We ran HLE16 on Au1 Cs5 S2 Se1 (No. 123) and found that its average high-frequency dielectric constant is 2.673 and its static refractive index n(0) averaged over directions is 1.635.
When Au4 Cs2 K1 Rb1 Se4 (No. 44) (ε_[100] = +2%, uniaxial) is calculated with PBEsol, the average high-frequency dielectric constant is 4.794 and the static refractive index n(0) averaged over directions is 2.190.
We ran N12 on S4 Sn1 Zn2 (No. 82) and found that its average high-frequency dielectric constant is 5.800 and its static refractive index n(0) averaged over directions is 2.408.
When CaGeSeO6 (P312) is calculated with LDA, the average high-frequency dielectric constant is 3.627, the static refractive index n(0) averaged over directions is 1.904, the birefringence n$_{∥}$ − n$_{⊥}$ relative to the optic axis is -0.180 and the softest optical mode frequency at q = 0 (negative if unstable) is 189.0 cm^-1.
When Bi1 Lu2 O8 Sb1 (No. 5) is calculated with PBEsol (remark: doubtful), the average high-frequency dielectric constant is 5.796 and the static refractive index n(0) averaged over directions is 2.408.
We ran PBEsol on Br5 Cs2 I1 Ti1 (No. 107) (-1% isotropic strain within the (110) plane) (remark: doubtful) and found that its average high-frequency dielectric constant is 4.559 and its static refractive index n(0) averaged over directions is 2.135.
As measured, Y2O3 (C2/m) has a refractive index of 1.97 (B-type, at 589 nm, only one index listed). As measured, Y2O3 (Ia-3) has an electronic permittivity of 3.7 (square of refractive index). We ran r²SCAN on B-type yttrium oxide and found that its average high-frequency dielectric constant is 4.035 and its static refractive index n(0) averaged over directions is 2.009.
When Ge2 Lu1 O7 Y1 (No. 5) is calculated with LDA (remark: doubtful: the cells may differ in a second way, such as a distortion that only some of them made, so their differences needn't come from the stated change), the average high-frequency dielectric constant is 3.545.
When F6 Ra1 Sn1 (No. 148) is calculated with PBEsol, the average high-frequency dielectric constant is 2.468, the static refractive index n(0) averaged over directions is 1.571 and the birefringence n$_{∥}$ − n$_{⊥}$ relative to the optic axis is 0.034.
When Ge1 K2 Na2 O4 (No. 12) (in the unit cell of K$_{2}$Na$_{2}$SnO$_{4}$) is calculated with r²SCAN (remark: doubtful), the average high-frequency dielectric constant is 3.463 and the static refractive index n(0) averaged over directions is 1.861.
We ran r2SCAN+D3(BJ)-ATM on YLuSi2O7 (C2) and found that its average high-frequency dielectric constant is 3.086 and its static refractive index n(0) averaged over directions is 1.757.
When Cs3La3Te5S (Cm) is calculated with r2SCAN+D3(BJ)-ATM, the average high-frequency dielectric constant is 5.262 and the static refractive index n(0) averaged over directions is 2.294.
We ran r²SCAN on Br1 H1 I1 Tl1 (No. 46) and found that its average high-frequency dielectric constant is 4.514 and its static refractive index n(0) averaged over directions is 2.125.
When RbBiTe2 (R-3m) is calculated with PBEsol (remark: doubtful), the average high-frequency dielectric constant is 11.59, the average lattice thermal conductivity at 300 K is 1.523 W/m·K, the phonon thermal conductivity κ$_{ph}$ in the plane normal to c at 300 K is 1.665 W/m·K, the c-axis phonon thermal conductivity κ$_{ph}$ at T = 300 K is 1.239 W/m·K, the lattice thermal conductivity (κ$_{xx}$ + κ$_{yy}$ + κ$_{zz}$)/3 at 300 K with one isotope per element is 1.532 W/m·K and the static refractive index n(0) averaged over directions is 3.404.
When Al3 In2 N5 (No. 160) (-1% isotropic strain within the (0001) plane) is calculated with PBEsol (remark: doubtful), the average high-frequency dielectric constant is 6.014 and the static refractive index n(0) averaged over directions is 2.452.
When BaCu2TiS3Se (P1) is calculated with r2SCAN+D3(BJ)-ATM (remark: doubtful), the average high-frequency dielectric constant is 7.479 and the static refractive index n(0) averaged over directions is 2.735.
We ran r²SCAN on Br1 Cl2 K1 (No. 194) and found that its average high-frequency dielectric constant is 2.509, its static refractive index n(0) averaged over directions is 1.584 and its birefringence n$_{∥}$ − n$_{⊥}$ relative to the optic axis is 0.546.
When SiGe5O12 (P1) is calculated with r²SCAN, the average high-frequency dielectric constant is 2.855 and the static refractive index n(0) averaged over directions is 1.690.
When ZnGa2STe2Se (P1) is calculated with PBEsol (remark: doubtful), the average high-frequency dielectric constant is 9.197 and the static refractive index n(0) averaged over directions is 3.033.
When Mg2 P1 Sb3 (No. 36) is calculated with r2SCAN+D4 (remark: doubtful), the average high-frequency dielectric constant is 13.81 and the static refractive index n(0) averaged over directions is 3.716.
When KInSiGeO6 (C2) is calculated with PBEsol, the average high-frequency dielectric constant is 3.360 and the static refractive index n(0) averaged over directions is 1.833.
We ran r2SCAN+D3(BJ)-ATM on Ac2 As1 Br1 H2 (No. 164) and found that its average high-frequency dielectric constant is 6.763 and its static refractive index n(0) averaged over directions is 2.601.
We ran PBEsol on Cs3RbN6I2 (P4) and found that its average high-frequency dielectric constant is 3.062, its static refractive index n(0) averaged over directions is 1.750 and its birefringence n$_{∥}$ − n$_{⊥}$ relative to the optic axis is -0.124.
We ran PBEsol on Cu1 La1 Mg1 P2 (No. 156) (remark: doubtful) and found that its average high-frequency dielectric constant is 14.49 and its static refractive index n(0) averaged over directions is 3.806.
We ran PBEsol on Cd2 Na2 S1 Se2 (No. 12) (remark: doubtful) and found that its average high-frequency dielectric constant is 5.625 and its static refractive index n(0) averaged over directions is 2.372.
When HgBeZn2S2Se2 (P2) is calculated with PBEsol (remark: doubtful), the average high-frequency dielectric constant is 7.512 and the static refractive index n(0) averaged over directions is 2.741.
We ran PBEsol on AuZn2AlTe4 (I-42m) (on the lattice of AgZn2AlTe4) (remark: doubtful) and found that its average high-frequency dielectric constant is 10.82 and its static refractive index n(0) averaged over directions is 3.290.
We ran PBEsol on Ca2HfZrGe2O10 (P-1) and found that its average high-frequency dielectric constant is 3.895 and its static refractive index n(0) averaged over directions is 1.974.
We ran PBEsol on I2 K2 Na1 O1 Rb1 (No. 107) (remark: doubtful) and found that its average high-frequency dielectric constant is 3.162 and its static refractive index n(0) averaged over directions is 1.778.
When Ca2 Ga4 S5 Se3 (No. 6) is calculated with r²SCAN, the average high-frequency dielectric constant is 5.535 and the static refractive index n(0) averaged over directions is 2.353.
As measured, TlI (Cmcm) has an electronic permittivity of 7.7 (square of refractive index, labelled sodium D line). As measured, TlI (β) has a refractive index of 2.78 (at 750 nm). When rock-salt thallium iodide is calculated with PBEsol, the average high-frequency dielectric constant is 6.574, the static refractive index n(0) averaged over directions is 2.564 and the birefringence n$_{∥}$ − n$_{⊥}$ relative to the optic axis is 0.000.
Experiment gives unstrained MgSiP2 (I-42d) an electronic permittivity of 7.423 (single crystal, in the basal plane, ellipsometry). When chalcopyrite magnesium silicon phosphide (ε_[110] = +2%, uniaxial) is calculated with PBEsol (remark: doubtful), the average high-frequency dielectric constant is 8.963 and the static refractive index n(0) averaged over directions is 2.994.